First-principles data

ZnIn2S4 (space group I-4) / PBE+D3 / atomic volume 23.8 Å3/atom [measured: ZnIn2S4 (R3m): volume 22.65 Å³/atom (diffraction)]
W6AlSiC4 (space group P-6m2), -2% uniaxial strain along [1-100] / DFT-PBEsol / average Poisson strain 0.658 %
InAuPdSn (space group P3m1) / PET-MAD-S 1.6 (machine-learned potential) / K_0 89 GPa
BC2N (space group P2221), at 4 GPa / GW (G₀W₀@PBE) / theoretical lowest direct bandgap 3.552 eV
HfZrAs2P2 (space group Pm), -2.4% strain applied along the [100] axis / DFT-PBE / density of states N(E) averaged over approximately E_F ± 0.4 eV 0.186 states/eV per atom / energy relative to the unstrained structure 5.989 meV atom⁻¹ / uniaxial tensile stress (negative in compression) -4.339 GPa
MgZnSn2O6 (space group R3), constrained to the CdZnSn2O6 lattice / DFT-PBEsol / theoretical lowest direct bandgap 1.615 eV
W4Ti (space group R-3m) / rev-vdW-DF2 / density of states N(E) averaged over approximately E_F ± 0.2 eV 0.439 states/eV per atom
ZrSi3O8 (space group Fmm2) / DFT (r2SCAN) / theoretical lowest direct bandgap 5.427 eV
B3 ZnO / revPBE+D3(BJ) / Voigt–Reuss–Hill shear modulus 35.47 GPa / modulus of elasticity (Hill average) 97.75 GPa / C11 155.5 GPa / C12 122.6 GPa / C44 59.02 GPa [measured: ZnO (P63mc): shear modulus 45.5 GPa (298 K, isotropic average from single-crystal elastic constants); ZnO (wurtzite, P63mc): Young's modulus 124 GPa]
rhombohedral BaTiO3, +2.4% (0001) biaxial strain, out-of-plane dimension fixed / GW (G₀W₀@LDA) / theoretical lowest direct bandgap 5.000 eV [measured: unstrained BaTiO3 (tetragonal, P4mm): smallest direct gap 3.13 eV (single crystal, 298 K, from k^2 extrapolation, optical absorption edge)]
trigonal Te (space group P3121), biaxial ε_∥ = +3.6%, (0001) plane / DFT (LDA) / atomic volume 32.3 Å3/atom [measured: unstrained Te (P3121): volume 34.00 Å³/atom (diffraction)]
TiSiO4 (space group F-43m) / hybrid DFT (HSE06) / theoretical lowest direct bandgap 5.927 eV